First-principles data

[SevenNet-l3i5 (machine-learned potential)] wurtzite zinc oxide: atomic volume = 12.4 Å³/atom [lab value: volume = 11.90 Å³/atom (293 K, diffraction)]
[r2SCAN] Ga3AsSb2 [Imm2]: cell length a = 4.232 Å, lattice parameter b = 12.68 Å, c lattice constant = 5.971 Å, ρ_calc = 5.467 g/cm3, mean NN distance = 2.527 Å, separation of the closest pair of atoms = 2.460 Å
[HSE06@PBE] In3GaP4 [P-43m], neutral He interstitial, 32-atom cell: calculated largest Eg near the Fermi energy = 1.523 eV, calculated occupied-unoccupied gap = 1.523 eV [lab value: In0.75Ga0.25P (P63mc): band gap = 1.6 eV (nanostructure, 10 K, photoluminescence assigned to band-to-band emission)]
[rigid-ion Morse (force field)] tetragonal germanium dioxide(100) surface, 8.9 Å thick film: surface formation energy = 2.10 J m⁻²
[PBEsol] InGaS2 [Pmn21]: atomic volume = 21.3 Å³/atom
[HSE06] SnGeS2, sheet (remark: doubtful: it includes the strain energy of another functional's geometry): mixing energy relative to isostructural GeS and SnS sheets = 3.115 meV per atom
[PBEsol] Ta2NbN3(10-10) surface [P-62c], 4.5 Å thick film: density of electronic states g(E) within roughly 0.2 eV on either side of the Fermi level = 0.905 states/eV per atom
[r2SCAN] MgZn4O5(100) surface [C2/m], 4.3 Å thick film: mean NN distance = 1.871 Å, slab thickness d between the centres of the outermost atoms = 3.097 Å, separation of the closest pair of atoms = 1.822 Å
[r2SCAN] HfZr2N3(010) surface [C2/m], 14.4 Å thick film (remark: doubtful: it includes the strain energy of another functional's geometry): surface formation energy = 2.91 J m⁻²
[PBEsol] SnSiO4(110) surface [C222_1], 10.2 Å thick film: calculated bandgap energy = 2.49 eV
[PBE+D3] beta-indium monoselenide, neutral V(Se) center, supercell size: 32 atoms, chemical potential limit: In-rich (remark: doubtful: it includes the strain energy of another functional's geometry): defect formation enthalpy ΔHf = 1.21 eV
[PBEsol] Mg2ZnO3 [I4/mmm], neutral Mg-on-Zn antisite, under +0.75% of biaxial strain in the (001) plane, 30-atom cell, from the pure elements: defect formation enthalpy ΔHf = -2.86 eV
[SevenNet-l3i5 (machine-learned potential)] Pd2AgSn2 [P3m1], neutral Sn(Pd) center (next to 3 Ag, 3 Pd and 5 Sn), 30-atom simulation cell, with respect to the elemental phases: defect formation enthalpy ΔHf = 1.91 eV
[PBE] AgTiGe(10-10) surface [P-62m], 17.5 Å thick film: total magnetic moment per atom = 0.09 μ_B/atom
[PBE] silver thiophosphate (Ag3PS4) [Pmn2_1], (100) surface, 3.8 Å thick film: EA = 3.48 eV
[SevenNet-l3i5 (machine-learned potential)] chalcopyrite CdGeAs2 [I-42d]: formation energy per atom = -0.10 eV per atom [lab value: formation enthalpy = -64.8 kJ/mol]